According to r2SCAN meta-GGA, HfMo₃N₄ (space group P3̄m1, #164) has a computed energy band gap of 0.00 eV.
According to LDA+SOC, ordered Ta₀.₅Nb₀.₅C (space group P6̄m2, #187) (on the lattice of TaNbN2) has a computed energy band gap of 0.00 eV.
According to DFT-LDA, Te₂VZr₆ (space group P6̄2m, #189) has a computed energy band gap of 0.00 eV.
At the GW (G0W0@PBE) level, HfSnS4 (space group P-3m1) (+2.4% biaxial strain in the (0001) plane, other dimensions held) shows a computed energy band gap of 1.87 eV.
According to r2SCAN+rVV10, TeSnO4 (space group Cmmm) has a computed energy band gap of 0.78 eV.
At the BLYP level, AlLa₂O₆Ru (space group I4/m, #87) shows a computed energy band gap of 0.00 eV.
According to vdW-DF-C09, Ni2AuSn (space group Cmcm) (+2.4% biaxial strain in the (001) plane, other dimensions held) has a computed energy band gap of 0.00 eV.
At the HSE06 hybrid DFT level, O₆PbSrTiZr (space group P4mm, #99) (+1.5% uniaxial strain along [001]) shows a computed energy band gap of 3.29 eV.
According to GGA-PBE, AlCoRuSn (space group P4mm, #99) (-2% biaxial strain in the (001) plane) has a computed energy band gap of 0.00 eV.
According to DFT-LDA, Al₄C₅HfZr (space group R3m, #160) (at 6 GPa) has a computed energy band gap of 0.00 eV.
At the HSE06 hybrid DFT level, F₆K₂MgMn (space group C2/m, #12) shows a computed energy band gap of 5.34 eV.
According to LAK, GaLiO₂ (space group P4/mmm, #123) (+0.8% uniaxial strain along [001]) has a computed energy band gap of 1.79 eV. Measurements on GaLiO2 (Pna21) find an optical gap of 5.6 eV (at an unstated temperature, on a sample made by ion exchange).
According to GGA-PBEsol, ScTaO4 (space group Cmc21) (at 5 GPa) has a computed energy band gap of 3.74 eV.
According to rev-vdW-DF2, CdO₄Sn₃ (space group P4mm, #99) has a computed energy band gap of 0.45 eV.
According to r2SCAN+rVV10, Ta₂W (space group Fmmm, #69) (+1.5% uniaxial strain along [100], other dimensions held) has a computed energy band gap of 0.00 eV.
According to PW91, HfSi₃V₂ (space group Cmmm, #65) has a computed energy band gap of 0.00 eV.
According to DFT-LDA, Zr2TaNbN4 (space group Pmm2) (+2% biaxial strain in the (001) plane, other dimensions held) has a computed energy band gap of 0.00 eV.
According to HSE06 hybrid DFT, Al₂As₃GaInSb (space group P2₁, #4) (at 1.5 GPa) has a computed energy band gap of 1.51 eV.
At the rev-vdW-DF2 level, ReS₂Te₂V (space group P6̄m2, #187) (-0.75% biaxial strain in the (0001) plane) shows a computed energy band gap of 0.00 eV.
At the HSE06@PBE level, rock-salt RbCl (space group Fm-3m) (on the lattice of KCl) shows a computed energy band gap of 6.59 eV. As measured, unstrained RbCl (Fm-3m) has a band gap of 8.3 eV.
According to r2SCAN meta-GGA, cubic NaTaO3 (space group Pm-3m) has a computed energy band gap of 2.76 eV. In the lab, NaTaO3 (phase not stated) shows a band gap of 4.0 eV (powder, NiO-loaded photocatalyst).
At the PBE0 level, Cd₂IP (space group R3m, #160) shows a computed energy band gap of 1.47 eV.
At the GW (G0W0@LDA) level, zinc-blende InP (space group F4̄3m, #216) (-0.75% uniaxial strain along [110]) shows a computed energy band gap of 1.22 eV. In the lab, unstrained InP (sphalerite, F-43m) shows a band gap of 1.35 eV (at Γ).
At the GLLB-SC level, ordered GeS₀.₂₅Se₀.₇₅ (space group Pm, #6) shows a computed energy band gap of 1.49 eV. Experimentally, GeS0.25Se0.75 (alloy, Pnma) has a band gap of 1.27 eV (nanostructure, diffuse reflectance).